Calculated properties

PdZnAl6 in Pmmm was studied in PBE (remark: without LO-TO splitting), where its highest optical phonon frequency at Γ equals 324 cm^-1. Within HSE06@PBE, Cs2I6InK in Fm-3m, #225 ((001) in-plane biaxial strain of +2.4%) is found to have a calculated E_g of 2.1 eV. K2PtCl6-type Cl6Rb2Ti was studied in PBE, where its lowest zone-centre optic mode frequency (negative when imaginary) equals 22.82 cm^-1. GeSiTi2 in Pmmm, #47 (under 5 GPa pressure) was studied in PBEsol (remark: doubtful), where its DOS(E_F) equals 0.510 states/eV per atom. As measured, AlGaO3 (alloy, R-3c) has a band gap of 6.45 eV (film, XPS energy-loss onset). Within GLLB-SC, AlGaO3 in P21, #4 (+1.5% [100] uniaxial strain) is found to have a calculated E_g of 6.6 eV. Within r²SCAN+SOC, C3MoNb2Ta in R3m, #160 is found to have an electronic density of states near the Fermi level (within about 0.2 eV) of 0.212 states/eV per atom. lacunar spinel GaMo4Se8 was studied in SevenNet-l3i5 (machine-learned potential), where its formation energy from the elements equals -0.6 eV atom⁻¹. YNi4B in P6/mmm (+2.4% biaxial strain in the (10-10) plane) was studied in LDA, where its electronic density of states near the Fermi level (within about 0.4 eV) equals 0.570 states/eV per atom, its strain energy equals 14.43 meV/atom and its average in-plane normal stress (+ tensile, − compressive) equals 7.965 GPa.